* zinc-blende InP (F-43m): the study of doping limits (r2SCAN+rVV10, against HSE06's band edges) n-type doping limit below the conduction-band bottom -0.85 eV, p-type doping limit above the valence-band top -0.44 eV
* chalcopyrite SnBeAs₂: evGW0 calculated band gap 1.56 eV
* AgCl2 (C2/m): r2SCAN+rVV10 net magnetic moment 0.00 μB/atom
* LaAg2Si2 (I4/mmm): PBEsol volume 19.1 Å³/atom; vs measured: volume = 19.63 Å³/atom (diffraction)